Calculated properties

| Crystal | Space group | System | expt. | Functional | Remark | Result |
|---|---|---|---|---|---|---|
| MgLa2Co2 | P4/mbm | (101) surface, 8.7 Å film | - | PBEsol | - | work function 2.52 eV |
| Ta8Pt | I4/mmm | neutral Ta vacancy (14-fold site), 27-atom cell, Ta-rich | - | r2SCAN | - | defect formation energy 3.18 eV |
| Y8ZnAl2 | P-1, triclinic | - | - | r2SCAN | - | lattice constant a 5.087 Å; lattice constant b 6.738 Å; lattice constant c 9.599 Å |
| (110) CdSn4Te5 surface | I4, tetragonal | 13.9 Å film | - | TASK | - | electron affinity 3.77 eV |
| NbIrZn | P-62m, hexagonal | gallium on the zinc site, 1 in 9 | - | r2SCAN+SOC | doubtful: it includes the strain energy of another functional's geometry | substitution energy -0.69 eV |
| TaMoAs2 | P-3m1, trigonal | - | - | SCAN+rVV10 | - | density of states within about 0.4 eV of the Fermi level 0.417 states/eV per atom |
| BaAu2AgGa | I-4m2 | - | - | PBEsol | - | energy of formation -0.44 eV/atom |
| ordered CdS0.6Te0.4 | Cm, monoclinic | neutral sulfur vacancy defect (site 2 of 3), 30-atom cell | - | HSE06 | - | mean outward shift of the defect site's first shell of neighbours -0.175 Å; largest shift of a host atom 0.745 Å |
| Sr2MgIr3Sb4 | P-4m2, tetragonal | neutral antimony vacancy defect (site 1 of 3), 30-atom cell, from the pure elements | - | r2SCAN | - | defect formation energy 2.48 eV |
| Rb4PtAsP | C2/m, monoclinic | - | - | MACE-MPA-0 (machine-learned potential) | - | bulk modulus 15 GPa |
| Sc2Ti2Sn2N | I4/mmm | (001) surface, 14.7 Å film | - | HSE06 | - | density of states within about 0.2 eV of the Fermi level 0.489 states/eV per atom |
| Sr3Pd8Au | C2/m, monoclinic | neutral palladium vacancy defect (6-fold site), 36-atom cell, from the pure elements | - | PBEsol | - | defect formation energy 0.88 eV |
| ordered BaGa1.5Al0.5 | Fmmm, orthorhombic | neutral barium vacancy defect (next to 2 Al and 10 Ga), 24-atom cell | - | PBEsol | - | density of states within about 0.4 eV of the Fermi level 0.715 states/eV per atom |
| InTe | R-3m | - | InTe (Fm-3m): volume = 29.22 Å³/atom (diffraction) | r2SCAN+D3(BJ) | - | volume 36.1 Å³/atom |
| Sc4InAlN6 | Pmm2 | Sb substituting for N (site 1 of 6), 1 in 24 | - | HSE06 | - | substitution energy 7.37 eV |
| (0001) Ni3Au2In2 surface | R-3m, rhombohedral | 6.7 Å film | - | HSEsol | doubtful | density of states within about 0.2 eV of the Fermi level 0.382 states/eV per atom |
| (100) NaCa3Bi2H surface | Immm, orthorhombic | 11.5 Å film | - | LDA | doubtful: it includes the strain energy of another functional's geometry | surface energy 0.96 J/m2 |
| Sr4Zn4Bi3AsF4 | I4mm | - | - | HSE06 | - | theoretical band gap 0.66 eV |
| Au8Sb | - | (110) surface slab, about 13 Å thick, with Pd for the outermost Au | - | PBEsol | - | work function 4.84 eV |
| Y8GaAl2 | P-1 | neutral Al vacancy, 33-atom cell | - | rev-vdW-DF2 | - | density of states within about 0.4 eV of the Fermi level 1.179 states/eV per atom |
| (100) Ag2SiS3 surface | Cmc21, orthorhombic | 11.4 Å film | - | HLE17 | - | ionization energy 7.28 eV |
| ordered MgGa1.5Al0.5O4 | C2/m, monoclinic | neutral oxygen vacancy defect (next to 1 Al, 2 Ga and 1 Mg), 28-atom cell, from the pure elements | - | r2SCAN | - | defect formation energy 5.54 eV |
| LiScSi2O6 pyroxene | C2/c, monoclinic | nitrogen on the oxygen site (4-fold site), 1 in 24 | - | r2SCAN0 | - | theoretical gap between filled and empty levels 4.337 eV; net spin moment of the cell 1 μB; largest spin moment on one atom 0.620 μB |
| Mg2FeTaO6 | R3, rhombohedral | chlorine on the oxygen site (site 1 of 2), 4.17% Cl | - | r2SCAN | not the ground state | theoretical widest gap near the Fermi level 1.638 eV; theoretical gap between filled and empty levels 0.000 eV |